Computed values

Formula; Space group; Case; Theory; Remark; Result; measured
monoclinic Pt₃Pd₂Ni₃Si₄; Pm, no. 6; +1.5% uniaxial strain along [001]; r2SCAN meta-GGA; -; N(E) within ~0.4 eV of EF 0.197 states/eV per atom; -
monoclinic Hf₂TiNiSi₄; Pm, no. 6; +3.6% shear strain between [100] and [010]; optB88-vdW; -; N(E) within ~0.2 eV of EF 0.567 states/eV per atom; -
Ag2Al2Se3Te; C2; -; DFT (PBE); -; average nearest-neighbor distance at the 4-coordinate Ag site 2.714 angstrom; -
cubic perovskite AgTaO₃; -; -; r2SCAN meta-GGA; -; cell volume per atom 12.4 Å^3/atom; AgTaO3 (R3c): volume = 12.10 Å³/atom (diffraction)
orthorhombic Ge₂Si; Imm2, no. 44; -; HSE06 hybrid DFT; -; theoretical smallest direct gap 1.696 eV; -
wurtzite CdS; P63mc; +2% biaxial strain in the (0001) plane; DFT-LDA; -; cell volume per atom 24.1 Å^3/atom; unstrained CdS (P63mc): volume = 25.12 Å³/atom (diffraction)
orthorhombic YNbO₄; Cmmm, no. 65; at 7.5 GPa; DFT (PBE); -; theoretical smallest direct gap 2.492 eV; YNbO4 (C2/c) at ambient pressure: optical gap = 4.3 eV (luminescence excitation spectrum)
Gd3Pt5Pd2As4; C2/m; -; PBE+U; -; cell volume per atom 18.7 Å^3/atom; -
cubic Ag₂HgSn; F-43m, no. 216; -; DFT (PBEsol); -; "a 6.866 angstrom; theoretical density 10.98 g/cc; average nearest-neighbor distance 2.973 angstrom"; -
ZrSe2; -; sheet; r²SCAN+rVV10; -; EA 5.17 eV; -
Mn3Ga; Pm; +0.75% biaxial strain in the (001) plane; DFT (PBE); -; "N(E) within ~0.2 eV of EF 0.853 states/eV per atom; maximum spin magnetic moment on a single atom 2.381 μ_B"; unstrained Mn3Ga (I4/mmm): ordered moment = 3 μB (powder, for Mn, neutron diffraction)
orthorhombic TaV₃O₈; Cmmm, no. 65; -; DFT (PBEsol); -; maximum spin magnetic moment on a single atom 1.356 μ_B; -
trigonal Pt₃Se₄Te₂; P-3m1, no. 164; P-3m1 order with 33% unlike pairs; PBE+D3(BJ); -; "theoretical density 10.12 g/cc; average nearest-neighbor distance 2.589 angstrom; a 3.873 angstrom; c lattice constant 14.60 angstrom"; -
zincblende GaP; -; -; PBE+SOC; -; theoretical smallest direct gap 1.558 eV; smallest direct gap = 2.74 eV (gap at the Γ point)
As₂Se₃; -; freestanding sheet; vdW-DF2; -; E_vac − E_VBM 5.51 eV; -
rhombohedral WSSe; R3m, no. 160; -; HSE06@PBE; -; theoretical smallest direct gap 2.368 eV; WSSe (alloy, P63/mmc): optical gap = 1.77 eV (1 layer, micro-photoluminescence peak)
GaBP2; P-4m2; -1% biaxial strain in the (001) plane; DFT (PBE); -; theoretical band gap Eg 0.23 eV; -
tetragonal PbGdV₂O₅; P4/mmm, no. 123; -; DFT (PBEsol); doubtful; magnetization M 0.50 Bohr magnetons per atom; -
Ti3Ta2Nb3C4; P3m1; +1.2% biaxial strain in the (0001) plane; PET-OMAD-S (machine-learned potential); -; "E(ε) − E(0) 4.586 meV per atom; mean in-plane stress σ∥ (positive = tensile) 4.496 GPa"; -
trigonal ordered In₀.₂₅Al₀.₇₅N; P3m1, no. 156; at 15 GPa; DFT (PBEsol); -; "frequency of the lowest Γ-point optical mode (negative values denote imaginary frequencies) 86.63 cm-1; mean electronic dielectric constant ε∞ 5.186; n∞ (orientational average) 2.277"; -
Ga3B3N5As; Cm; +2.4% uniaxial strain along [100], other dimensions held; DFT (PBEsol); -; "E(ε) − E(0) 3.258 meV per atom; applied uniaxial stress (σ > 0 for tension) 4.415 GPa"; -
tetragonal CdPbAs₂; P-4m2, no. 115; -; DFT (PBE); -; "average Fermi velocity 4.009 10⁵ m/s; G_Hill 16.62 GPa; Hill-averaged Young's modulus 44.10 GPa; stiffness matrix element C11 66.57 GPa; stiffness matrix element C12 26.26 GPa; stiffness matrix element C13 35.05 GPa"; -
Ba6Ti5MnO18; P3m1; -; r2SCAN meta-GGA; -; maximum spin magnetic moment on a single atom 2.870 μ_B; -
monoclinic SnPt₂WS₈; Cm, no. 8; -; rVV10; -; average nearest-neighbor distance at the 6-coordinate W site 2.460 angstrom; -
trigonal Al₂Se₃; P-3m1, no. 164; +2.4% uniaxial strain along [1-100]; PBE+D3(BJ); -; mean transverse normal strain -0.504 %; -
monoclinic IrPt₂Te₆; C2/m, no. 12; -; DFT (PBE); -; cell volume per atom 25.5 Å^3/atom; -
Cd4Se2STe; Pmm2; -; PET-OMAD-S (machine-learned potential); -; cell volume per atom 28.6 Å^3/atom; -
21R-SiC; -; +1% biaxial strain in the (0001) plane; GFN1-xTB (tight binding); -; cell volume per atom 11.5 Å^3/atom; unstrained SiC (P3m1): volume = 10.34 Å³/atom (diffraction)
Fe7CoNi6; P4/mmm; +2.4% uniaxial strain along [001], other dimensions held; DFT (PBEsol); -; "N(E) within ~0.4 eV of EF 0.949 states/eV per atom; spin polarization around the Fermi energy -25.24 %; maximum spin magnetic moment on a single atom 2.535 μ_B; E(ε) − E(0) 5.583 meV per atom; applied uniaxial stress (σ > 0 for tension) 6.955 GPa"; -
moncheite (PtTe₂); -; -; r2SCAN meta-GGA; -; "N(E) within ~0.2 eV of EF 0.389 states/eV per atom; average Fermi velocity 5.566 10⁵ m/s"; -
orthorhombic Cd₂SnMgO₄; Pmm2, no. 25; +0.8% biaxial strain in the (001) plane; PET-MAD-S 1.6 (machine-learned potential); -; "E(ε) − E(0) 0.746 meV per atom; mean in-plane stress σ∥ (positive = tensile) 0.934 GPa"; -
B2 CoGa; Pm-3m, no. 221; on the lattice of CoAl; DFT (PBE); -; "average nearest-neighbor distance 2.469 angstrom; average nearest-neighbor distance at the 8-coordinate Ga site 2.469 angstrom"; -